First-principles data

When Al2InP3 in Imm2 (-1.2% biaxial strain parallel to (001)) is calculated with WC, the calculated lowest direct band-gap energy E_dir is 1.518 eV. When ordered MgS0.5Te0.5 in P3m1 is calculated with DFT (PBEsol) (remark: without LO-TO splitting), the highest Γ-point phonon frequency is 344 cm^-1. When Hg4SSe2Te in P4/mmm is calculated with PET-OMat-S (machine-learned potential) (remark: without LO-TO splitting), the highest Γ-point phonon frequency is 191 cm^-1. When Hf2ZrGa3Al6 in Fmmm (at 6 GPa) is calculated with DFT (PBEsol), the lowest zone-centre optic mode frequency (negative when imaginary) is 81.05 cm^-1. When PbSr3Se4 in Pmmm is calculated with DFT (PBEsol), the shear sound speed (polycrystalline) is 2.245 km s⁻¹ and the elastic-constant Debye temperature T_D is 240.3 K. As measured, unstrained MoTe2 (P63/mmc) has a volume of 24.96 Å³/atom (diffraction). We ran rev-vdW-DF2 on 2H-MoTe2 in P6_3/mmc (uniaxially strained by -1% along [0001]) and found that its mean atomic volume is 25.3 A^3/atom. We ran r2SCAN+SOC on ordered Sn0.5Si2.5P4 in Pm (remark: doubtful: the gap is so narrow that the bands may be inverted) and found that its effective mass of electrons is 0.35 m_0. As measured, unstrained Ba2CdTeO6 (I4/m) has a band gap of 3.3 eV (powder, diffuse reflectance). We ran DD-RSH-CAM on Ba2CdTeO6 in R-3 (+3.6% biaxial strain in the (0001) plane) and found that its calculated lowest direct band-gap energy E_dir is 3.936 eV. When SnCdSTe in Pmm2 (lattice parameters set to CdHgSTe values) is calculated with r2SCAN meta-GGA (remark: without LO-TO splitting), the highest Γ-point phonon frequency is 274 cm^-1. When AuScO2 in P6_3/mmc is calculated with DFT (PBEsol), the lowest zone-centre optic mode frequency (negative when imaginary) is 46.03 cm^-1. When CsPH2 in Imm2 is calculated with r2SCAN meta-GGA, the harmonic average of the effective mass of holes over crystal directions is 0.760 m_0. As measured, Pt2CdZn (P4/mmm) has a = 2.9, c = 7.24 Å (diffraction). When Pt2CdZn in P4/mmm is calculated with r2SCAN meta-GGA, the unit cell dimension a is 2.923 angstrom, the lattice parameter c is 7.275 angstrom, the D_calc is 15.17 g/cm^3 and the avg. NN distance r_NN is 2.696 angstrom. When Pb2AlDyMg in P3m1 is calculated with HISS, the mean atomic volume is 28.7 A^3/atom. When Zn2KRbSb2 in P-3m1 is calculated with DFT-LDA, the formation energy is -0.32 eV per atom. When Mn4HgS2Te3 in R3m is calculated with r2SCAN meta-GGA (remark: not the ground state), the mean atomic volume is 28.6 A^3/atom. When CsCuAlF6 in C2 is calculated with v2-sregTM, the magnetization M is 0.11 μ_B/atom. We ran HSE06 hybrid DFT on SrCs2F4 in I4/mmm (P = 2 GPa) and found that its mean atomic volume is 23.1 A^3/atom. We ran MACE-MPA-0 (machine-learned potential) on CuScTe2 in P-42_1m and found that its mean atomic volume is 25.4 A^3/atom. We ran HSE06 hybrid DFT on Ga2Au2Ba in I4/mmm (remark: without LO-TO splitting) and found that its highest Γ-point phonon frequency is 162 cm^-1. When Al3FeMn in Cmcm is calculated with AM05, the magnetization M is 0.33 μ_B/atom. When Ag2AlGaSe2Te2 in C2 is calculated with PET-MAD-S 1.6 (machine-learned potential), the formation energy is -0.51 eV per atom. We ran DFT (PBEsol) on Sc4HfNbCo6 in I4/mmm and found that its formation energy is -0.33 eV per atom. When Al4Ni3Rh in Im-3m is calculated with DFT-LDA, the mean atomic volume is 11.9 A^3/atom. When Sb2S2Se (alloy, Pnma) is measured, the band gap is 1.42 eV (film, optical transmission). When Sb2S2Se in R-3m (P = 1.5 GPa) is calculated with HSE06+D3(BJ), the calculated E_gap is 0.53 eV. In the lab, RbLiS (P4/nmm) shows a volume of 23.67 Å³/atom (diffraction). We ran HSE06 hybrid DFT on RbLiS in P4/nmm and found that its mean atomic volume is 23.6 A^3/atom. We ran PBEsol+SOC on Ba2CaRuO6 in I4/m (remark: not the ground state) and found that its magnetization M is 0.19 μ_B/atom. When ZrHf2S2Se2Te2 in C2/m is calculated with HSE06+D3(BJ), the formation energy is -1.46 eV per atom. We ran r2SCAN meta-GGA on Mg3ZnO4 in Pmm2 (+1.5% biaxial strain in the (001) plane) and found that its unit cell dimension a is 3.531 angstrom, its unit-cell edge length b is 4.283 angstrom, its lattice parameter c is 5.911 angstrom, its D_calc is 3.757 g/cm^3, its avg. NN distance r_NN is 2.000 angstrom and its shortest Mg nearest-neighbour distance is 1.993 angstrom. When Zn2BeMnO4 in I-42m (uniaxially strained by -2.4% along [110]) is calculated with PET-OMat-S (machine-learned potential), the E_strained − E_unstrained is 2.538 meV atom⁻¹ and the tension-positive uniaxial stress is -3.150 GPa. When Ga2AlPSb2 in Imm2 is calculated with DFT (PBEsol) (remark: doubtful: the gap is so narrow that the bands may be inverted), the effective mass of electrons is 0.04 m_0. We ran HSE12s on Ga5InSr4Si2 in Imm2 (lattice parameters set to Ba4InGa5Si2 values) and found that its electronic DOS in a window of about ±0.4 eV centered on the Fermi energy is 0.326 states/eV per atom. When ordered Mg0.25Zn0.75O in Cmmm is calculated with r2SCAN meta-GGA, the κ_l,avg (300 K) is 9.903 W/(m·K) and the average κ_L at 300 K (isotopically pure) is 10.02 W/(m·K).